At the MS2 level, W shows an isotropic shear modulus of 162 GPa, an isotropic Young's modulus of 419 GPa, an isotropic Poisson's ratio of 0.290, an elastic constant C11 of 566 GPa, an elastic constant C12 of 216 GPa and an elastic constant C13 of 216 GPa. Measurements on it find a shear modulus of 158 GPa, a Young's modulus of 411 GPa (bcc), a Poisson's ratio of 0.28 (polycrystal, 295 K), a C11 of 533 GPa (bcc) and a C12 of 204.37 GPa (cubic, single crystal, 297 K). According to optB88-vdW, chalcopyrite As<sub>2</sub>CdGe has an isotropic shear modulus of 26.4 GPa, an isotropic Young's modulus of 68.1 GPa, an isotropic Poisson's ratio of 0.290, an elastic constant C11 of 79.8 GPa, an elastic constant C12 of 41.5 GPa and an elastic constant C13 of 43.1 GPa. Measurements on As2CdGe (I-42d) find a shear modulus of 29.5 GPa, a Young's modulus of 76.2 GPa, a Poisson's ratio of 0.315, a C11 of 98 GPa (single crystal), a C12 of 59.6 GPa (chalcopyrite, single crystal, 290 K, ultrasonic wave velocity) and a C13 of 59.6 GPa (single crystal). At the revPBE+D3 level, CuAu-type IrNb shows an isotropic shear modulus of 126 GPa, an isotropic Young's modulus of 330 GPa, an isotropic Poisson's ratio of 0.310, an elastic constant C11 of 493 GPa, an elastic constant C12 of 138 GPa and an elastic constant C13 of 213 GPa. When IrNb (P4/mmm) is measured, the Young's modulus is 268 GPa (L1_0). According to r2SCAN+D3, cubic BaF<sub>2</sub> [#225] has an isotropic shear modulus of 25.8 GPa, an isotropic Young's modulus of 68.0 GPa, an isotropic Poisson's ratio of 0.319, an elastic constant C11 of 95.5 GPa, an elastic constant C12 of 46.2 GPa and an elastic constant C13 of 46.2 GPa. In the lab, BaF2 (Fm-3m) shows a shear modulus of 25.49 GPa (fluorite, single crystal, 298 K, Hill average of single-crystal constants, ultrasonic pulse), a Young's modulus of 65 GPa (cubic, polycrystal, 293 K), a Poisson's ratio of 0.31 (cubic, polycrystal, 293 K), a C11 of 90 GPa (300 K) and a C12 of 41 GPa (frankdicksonite, single crystal, 298 K). According to BLYP, permingeatite (Cu<sub>3</sub>SbSe<sub>4</sub>) has an isotropic shear modulus of 19.1 GPa, an isotropic Young's modulus of 50.5 GPa, an isotropic Poisson's ratio of 0.324, an elastic constant C11 of 65.7 GPa, an elastic constant C12 of 39.2 GPa and an elastic constant C13 of 39.1 GPa. Measurements on Cu3SbSe4 (I-42m) find a shear modulus of 19 GPa (298 K), a Young's modulus of 53 GPa (298 K) and a Poisson's ratio of 0.3 (polycrystal, 96.6% dense, 295 K, from measured sound velocities). According to LAK, calcite-type manganese(II) carbonate has an isotropic shear modulus of 47.5 GPa, an isotropic Young's modulus of 125 GPa, an isotropic Poisson's ratio of 0.315, an elastic constant C11 of 217 GPa, an elastic constant C12 of 92.3 GPa and an elastic constant C13 of 76.3 GPa. As measured, MnCO3 (R-3c) has a C11 of 224 GPa (Brillouin scattering), a C12 of 93 GPa (Brillouin scattering) and a C13 of 76 GPa (Brillouin scattering). At the vdW-DF3-opt2 level, β-GaS [P63/mmc] shows an isotropic shear modulus of 22.3 GPa, an isotropic Young's modulus of 55.3 GPa, an isotropic Poisson's ratio of 0.239, an elastic constant C11 of 111 GPa, an elastic constant C12 of 28.8 GPa and an elastic constant C13 of 10.7 GPa. As measured, GaS (P63/mmc) has a C11 of 157 GPa (β, single crystal, Brillouin scattering), a C12 of 33.2 GPa (β, single crystal, Brillouin scattering) and a C13 of 14.3 GPa (single crystal). At the r²SCAN level, AlB2-type B<sub>2</sub>Cr [#191] shows an isotropic shear modulus of 197 GPa, an isotropic Young's modulus of 458 GPa, an isotropic Poisson's ratio of 0.162, an elastic constant C11 of 616 GPa, an elastic constant C12 of 89.5 GPa and an elastic constant C13 of 66.7 GPa. Measurements on it find a shear modulus of 175 GPa (single crystal, 300 K, rectangular parallelepiped resonance), a Young's modulus of 540 GPa, a Poisson's ratio of 0.206 (single crystal, 300 K, rectangular parallelepiped resonance), a C11 of 583.7 GPa (single crystal, 300 K, rectangular parallelepiped resonance), a C12 of 117.3 GPa (single crystal, 300 K, rectangular parallelepiped resonance) and a C13 of 119.7 GPa (single crystal, 300 K, rectangular parallelepiped resonance). According to PBE0, FeNbSb half-Heusler has an isotropic shear modulus of 94.3 GPa, an isotropic Young's modulus of 243 GPa, an isotropic Poisson's ratio of 0.290, an elastic constant C11 of 373 GPa, an elastic constant C12 of 104 GPa and an elastic constant C13 of 104 GPa. At the r2SCAN+D3 level, tetragonal Ni<sub>3</sub>P shows an isotropic shear modulus of 67.6 GPa, an isotropic Young's modulus of 185 GPa, an isotropic Poisson's ratio of 0.365, an elastic constant C11 of 297 GPa, an elastic constant C12 of 200 GPa and an elastic constant C13 of 187 GPa. According to PBE0, AlSb (aluminum antimonide) has an isotropic shear modulus of 33.3 GPa, an isotropic Young's modulus of 83.6 GPa, an isotropic Poisson's ratio of 0.255, an elastic constant C11 of 88.1 GPa, an elastic constant C12 of 41.2 GPa and an elastic constant C13 of 41.2 GPa. In experiments on it, the shear modulus is 31.1 GPa (zincblende, isotropic polycrystal average), the Young's modulus is 79.4 GPa (zincblende, isotropic polycrystal average), the Poisson's ratio is 0.26 (polycrystal, 298 K), the C11 is 88.34 GPa (zinc blende, 296 K, ultrasound) and the C12 is 43.41 GPa (zinc blende, 300 K). At the r2SCAN+rVV10 level, CTGS (Ca<sub>3</sub>Ga<sub>3</sub>O<sub>14</sub>Si<sub>2</sub>Ta) shows an isotropic shear modulus of 43.5 GPa, an isotropic Young's modulus of 116 GPa, an isotropic Poisson's ratio of 0.334, an elastic constant C11 of 165 GPa, an elastic constant C12 of 81.5 GPa and an elastic constant C13 of 83.9 GPa. In the lab, it shows a C11 of 152 GPa (langasite type, single crystal, 298 K, resonance-antiresonance), a C12 of 74.6 GPa (296 K, at constant electric field) and a C13 of 77.6 GPa (296 K, at constant electric field).